First-principles data

We ran r²SCAN on Te incorporated on the Cl sublattice (TeCl) in beta-CsCl (1 out of 16) and found that its total magnetization of the cell is 0.999 μ_B and its maximum spin magnetic moment on a single atom is 0.454 μ_B.
When MoNiAl4 (I4/mmm) is calculated with WC (remark: doubtful), the near-Fermi-level density of states (DOS, window half-width ≈ 0.4 eV) is 0.359 states/eV per atom.
When Ni2Ge(001) (Pnma) (14.6 Å thick film) is calculated with SevenNet-0 (machine-learned potential), the surface energy is 1.4 J/m².
When Ga incorporated on the Ge sublattice (GaGe) in cubic CoGe (1 out of 16) is calculated with PET-OMAD-S (machine-learned potential), the ΔE_sub is -0.1 eV.
In the lab, Na2IrO3 (C2/m) shows a = 5.427, b = 9.395, c = 5.614 Å (monoclinic honeycomb, single crystal, x-ray diffraction, on the paper's own axes). When honeycomb Na2IrO3 is calculated with GGA-PBE, the unit-cell parameter a is 5.540 Å, the length of lattice vector b is 9.571 Å, the cell length c is 5.643 Å and the lattice parameter β (conventional cell) is 109.5 deg.
In experiments on bulk Si3N4 (amorphous), the band gap is 5.0 eV (298 K). We ran WC on β-Si3N4(0001) (P6_3/m) (5.8 Å thick film) and found that its calculated electronic band gap is 2.2 eV.
In experiments on bulk SnO2 (tetragonal, P42/mnm), the band gap is 3.6 eV. When the (001) surface of rutile SnO2 (P42/mnm) (6.4 Å film) is calculated with PBE0@PBE, the calculated min. direct gap is 3.167 eV.
We ran r²SCAN on a neutral As-on-Ga antisite in GaAl3As3Sb (R3m) (32-atom cell) and found that its average outward displacement of the defect's nearest neighbors is 0.124 Å and its largest displacement of a host atom is 0.193 Å.
When Co incorporated on the Si sublattice (CoSi) (site 2 of 3) in Si5C (I-4m2) (1 out of 45) is calculated with GGA-PBEsol, the unit-cell parameter a is 3.490 Å, the cell length c is 15.71 Å, the avg. dopant–NN distance (4 neighbors) is 2.146 Å and the atomic volume change ΔΩ/Ω0 is -2.390 %.
When a film with its surfaces parallel to the (0001) planes of SiO2 (approximately 7 Å thick, with Se on the outermost O sites) is calculated with GGA-PBEsol, the EA is 4.1 eV.
We ran GGA-PBEsol on Ta2NbC3 (Immm) and found that its near-Fermi-level density of states (DOS, window half-width ≈ 0.2 eV) is 0.315 states/eV per atom.
We ran r²SCAN on a nanosheet of InSbSe3 (C2/m) (layer count 1) and found that its WF is 5.5 eV.